- C4H9NO2Se in P-1: B3LYP+SOC theoretical smallest direct gap 5.566 eV
- Ca4HgTe4S in Immm: LDA (remark: doubtful: it includes the strain energy of another functional's geometry) energy of formation -1.49 eV per atom
- CdHg2ZnTe4 in I-4: MACE-MPA-0 (machine-learned potential) volume 35.0 Å³ per atom
- HfGa2 in Cmcm: SevenNet-0 (machine-learned potential) volume 18.1 Å³ per atom [measured: HfGa2 (I41/amd): volume = 17.36 Å³/atom (diffraction)]
- B2 RuTi: MACE-MPA-0 (machine-learned potential) energy of formation -0.77 eV per atom [measured: formation enthalpy = -154 kJ/mol, or -0.7981 eV/atom (calorimetry)]
- N12OP6Zn4 in I-43m: DD-r²SCANH theoretical smallest direct gap 5.456 eV
- ordered Au2Sn0.5Ge0.5Sb in Imma, Imma order with 46% unlike pairs: PET-MAD-S 1.6 (machine-learned potential) (remark: doubtful: it relaxed to a cell whose proportions differ from the given one's by over 8%) energy relative to the P2/m order 0.482 meV/atom
- Ga6MoNb in P4/mmm: HSE06 theoretical band gap 0.00 eV